DFT results

| Compound | Symmetry | experimental value | Theory | Result |
|---|---|---|---|---|
| FeCl3 | R-3c | FeCl3 (R-3): density 2.898 g/cm³ (298 K), cohesive energy 1180.8 kJ/mol, or 3.0595 eV per atom (298.15 K, atomisation enthalpy at 298 K) | r2SCAN+rVV10 | density 3.23 g/cm³; ΔE vs. competing phases 49 meV/atom; cohesive energy of the solid 3.32 eV/atom |
| BiEu2KO | P4/mmm | - | r²SCAN | heat of formation -1.62 eV/atom |
| CaMgZnN2 | P2/m | CaMgZnN2 (alloy, P-3m1): band gap 2.45 eV (300 K, band-to-band photoluminescence peak) | HSE | theoretical band gap 2.51 eV |
| FeMn2SbO6 | R3 | - | r²SCAN | theoretical direct gap Eg^dir 0.86 eV |
| CrSCl | Pmmn | - | DFT (HSE06) | HSE06 generalized Kohn–Sham gap underlying the G₀W₀ calculation 1.94 eV |
| CsKRh2Te4 | R-3m | - | r²SCAN | theoretical direct gap Eg^dir 0.90 eV |
| Cu2PbO2 | P2_1/c | Cu2PbO2 (C2/c): band gap 1.7 eV (powder, optical measurement) | HSE | theoretical band gap 2.14 eV |
| CoOF | Pmn2_1 | - | r2SCAN+U | density 4.97 g/cm³; ΔE vs. competing phases 89 meV/atom |
| CsFeTiO4 | Pmma | - | r2SCAN+U | heat of formation -2.41 eV/atom |
| HgPtCs2 | Fm-3m | - | r²SCAN | volume per atom 37.2 Å³/atom |
| IrWB | Pnma | - | r²SCAN | bulk modulus K 355 GPa |
| OsFe2NaO6 | R3 | - | r²SCAN | density 6.60 g/cm³; ΔE vs. competing phases 60 meV/atom; cohesive energy of the solid 5.06 eV/atom |
| Sn7Ni2La3 | Cmmm | - | r²SCAN | density 7.57 g/cm³; ΔE vs. competing phases 54 meV/atom; cohesive energy of the solid 4.27 eV/atom; D(EF) 0.36 per eV per atom |
| ZnRbP3O9 | R3 | - | r²SCAN | heat of formation -2.28 eV/atom |
| Tl3Gd7C2 | Cmmm | - | r²SCAN | net spin moment 4.26 Bohr magnetons per atom |
| TaCuS2 | P6_3/mmc | - | r²SCAN | heat of formation -0.80 eV/atom |